| compound | symmetry | case | method | calculated smallest direct gap [eV] | expt. |
|---|---|---|---|---|---|
| SrCaTi2O6 | Amm2 | - | revPBE | 2.505 | - |
| Ge$_3$Sn$_3$N$_8$ | P$\bar{6}$ | +2.4% biaxial strain parallel to (0001), zero out-of-plane strain | DFT (PBE) | 0.150 | - |
| CuAu-ordered GaInP$_2$ | P$\bar{4}$m2 | - | HSE06 hybrid DFT | 1.869 | GaInP2 (alloy, F-43m): band gap = 1.9 eV (295 K) |
| zinc silicon nitride (ZnSiN$_2$) | P3m1 | biaxially strained by +3.6% in the (0001) plane | DFT-LDA | 0.488 | - |
| Sn$_4$S$_2$SeTe | Pm | biaxially strained by -1% in the (100) plane | PBE0@PBE | 1.863 | - |
| potassium tetrafluorogallate (KGaF$_4$) | I$\bar{4}$m2 | - | HSE03 | 7.236 | - |
| ZnS | P63mc | - | DFT (PBE) | 2.247 | ZnS (β, zincblende, F-43m): band gap = 3.84 eV |
| TiZrSr$_2$O$_6$ | I4/m | uniaxial [110] strain of -1.5% | HSE06 hybrid DFT | 4.197 | - |